## CSi<sub>3</sub> (space group P3m1, #156), under uniaxial strain of -2.4% in the [0001] direction
GGA-PBEsol results
remark: doubtful
strain energy: 5.647 meV atom⁻¹

## Al<sub>3</sub>B<sub>5</sub>Ge (space group Amm2, #38)
RPBE results
DOS near E<sub>F</sub> (about ±0.2 eV): 0.194 states/eV per atom

## hcp copper (space group P6<sub>3</sub>/mmc, #194)
GFN1-xTB (tight binding) results
average volume per atom: 14.0 Å^3/atom
expt.: Cu (Fm-3m): volume = 11.81 Å³/atom (diffraction)

## MgAuF3 (space group Pm-3m)
WC results
DOS near E<sub>F</sub> (about ±0.2 eV): 0.579 states/eV per atom
polycrystalline shear modulus in the Voigt-Reuss-Hill approximation: 36.26 GPa
modulus of elasticity (Hill average): 96.30 GPa
C<sub>11</sub>: 155.9 GPa
C<sub>12</sub>: 61.94 GPa
C<sub>44</sub>: 30.46 GPa